Volume: calculated and measured

### Cs2Au2SnS4 (Fddd)
| source | value | notes |
|---|---|---|
| r2SCAN+rVV10 | 29.56 Å³/atom | calculated |
| HSEsol | 30.06 Å³/atom | calculated |
| PBE | 33.29 Å³/atom | calculated |
| r2SCAN | 31.24 Å³/atom | calculated |
| lab | 29.98 Å³/atom | diffraction |

### Mn4Nb2O9 (P-3c1)
| source | value | notes |
|---|---|---|
| r2SCAN | 11.53 Å³/atom | calculated |
| PBE0 | 11.64 Å³/atom | calculated |
| PBE | 11.69 Å³/atom | calculated |
| r2SCAN+U | 11.7 Å³/atom | calculated |
| revPBE | 12.01 Å³/atom | calculated |
| PBEsol | 11.16 Å³/atom | calculated |
| LDA | 10.68 Å³/atom | calculated |
| HSE06 | 11.64 Å³/atom | calculated |
| lab | 10.96 Å³/atom | diffraction |
| lab | 11.77 Å³/atom | diffraction |
| lab | 11.74 Å³/atom | diffraction |

### C5H2AgN5 (Pna21)
| source | value | notes |
|---|---|---|
| r2SCAN+rVV10 | 10.93 Å³/atom | calculated |
| lab | 11.44 Å³/atom | 293 K, diffraction |

### Ag3AsO4 (P-43n)
| source | value | notes |
|---|---|---|
| HISS | 14.59 Å³/atom | calculated |
| PBEsol | 14.14 Å³/atom | calculated |
| PBE | 15.13 Å³/atom | calculated |
| mBEEF | 15.19 Å³/atom | calculated |
| HSE06 | 14.82 Å³/atom | calculated |
| r2SCAN | 14.47 Å³/atom | calculated |
| SevenNet-0 (machine-learned potential) | 15.24 Å³/atom | calculated |
| LDA | 13.61 Å³/atom | calculated |
| lab | 14.31 Å³/atom | diffraction |